Computed values

Formula; Space group; experimental value; Theory; Volume [Å³ per atom]
Al₄GaZn₇; P3̄m1; -; r²SCAN; 15.2
AgAl₄Zn₇; P3̄m1; -; r²SCAN; 15.2
Ca₂CoIr₂; Immm; -; r²SCAN; 20.0
Au₃Mn₂Pd₄; C2/m; -; r²SCAN; 15.8
BaCa₂O₅Pd; Immm; -; r²SCAN; 13.9
BiMg2IrO8; Cmmm; -; r²SCAN; 11.6
Mg₃PtY₃Zn₂; P6̄2m; -; r²SCAN; 22.3
BaCo₂O₁₄P₄; P1̄; -; r2SCAN+U; 13.3
BFe₄Tm; P6/mmm; -; r²SCAN; 12.8
In₃LaSe₆; P2₁/m; -; r2SCAN+rVV10; 25.6
Nd₂O₆W; P2₁2₁2₁; Nd2O6W (C2/c): volume = 13.86 Å³/atom (diffraction); r²SCAN; 14.2
C₈H₂₁Cl₂NOPdS₂; P1̄; -; r2SCAN+rVV10; 9.8
BaMoF5; P212121; -; r2SCAN+U; 14.8
La2Fe2Al; Cmmm; -; r²SCAN; 23.1
La₂Pt₃RhSb₄; P4̄m2; -; r²SCAN; 22.8
Ba₂CuH₆Na; Fm3̄m; -; r²SCAN; 13.4
LiCeIrH6; F-43m; -; r²SCAN; 10.3
BaSr4In5; P4/mmm; -; r²SCAN; 34.8
AlCoTi; P6₃/mmc; -; r²SCAN; 13.7
HfTi₂Zr₆; P6/mmm; -; r²SCAN; 21.4
GaLa₂Ni₄Sn₃; P4̄m2; -; r²SCAN; 19.6
AuHf₂NV; P4/mmm; -; r²SCAN; 15.6
Mg3IrIn3; P63/mmc; -; r²SCAN; 20.7
AlFe₃V₂; P4/mmm; -; r²SCAN; 11.8
K3In2I5; C2/m; -; r2SCAN+rVV10; 42.4
AgPdSb₄; P2₁/c; -; r²SCAN; 24.5
BaCl₆LaLi; P3̄1c; -; r2SCAN+rVV10; 30.2
Al₄FeZr; Pmma; -; r²SCAN; 15.8
Ti2MnRh2CuGa2; P-4m2; -; r²SCAN; 13.4
AlZr₅; P6̄2m; -; r²SCAN; 22.1
La12Fe5C15; P-62m; -; r²SCAN; 17.6
C₃H₈ClNO₂; P2₁2₁2₁; volume = 10.90 Å³/atom (diffraction); r2SCAN+rVV10; 10.3